CuAlO(AsO4) (P21/c): calculated and measured properties

Volume
- experiment: 12.97 Å³/atom (diffraction)
- calculated, r²SCAN: 12.98 Å³/atom

Density
- experiment: 3.93 g/cm³ (urusovite, calculated from X-ray cell)
- calculated, r²SCAN: 3.92 g/cm³